DFT results

SrCa₂Nb₃O₉ (P3̄m1)
functional: PBEsol
calculated VBM–CBM gap: 0.0 eV

SiP (R3̄m), atomically thin sheet, layer count 1
functional: r²SCAN+D3(BJ)
calculated VBM–CBM gap: 2.0 eV
expt.: bulk SiP (Cmc21): band gap 1.71 eV

Cs₂AgBiI₅Br (I4mm)
functional: PBEsol
calculated VBM–CBM gap: 0.7 eV

Rh3Ga (Pm-3m)
functional: r²SCAN+SOC
calculated VBM–CBM gap: 0.0 eV

SnGeTe₂ (Fdd2), (1 0 0) slab, film 15.1 angstroms in thickness
functional: HISS+SOC
calculated VBM–CBM gap: 0.6 eV

SnBr₂ (P3̄m1)
functional: rev-vdW-DF2
calculated VBM–CBM gap: 1.8 eV
expt.: SnBr2 (Pnma): band gap 3.4 eV

HfRuPdGa (I4̄m2), (1 0 0) slab, film 10.5 angstroms in thickness
functional: r2SCAN
calculated VBM–CBM gap: 0.0 eV

HfNb₂TiO₈ (Imm2)
functional: r2SCAN
calculated VBM–CBM gap: 0.0 eV

YNp₃Sb₄ (Pm3̄m)
functional: PBEsol+SOC
calculated VBM–CBM gap: 0.0 eV

YAgS₂ (C2), (1 0 0) slab, film 16.6 angstroms in thickness
functional: HSE06
calculated VBM–CBM gap: 2.6 eV

Ca3InN3 (P63/m), (0001) surface, 12.5 Å film
functional: r2SCAN
calculated VBM–CBM gap: 1.1 eV

V3WRu2 (Cmmm)
functional: r²SCAN+SOC
calculated VBM–CBM gap: 0.0 eV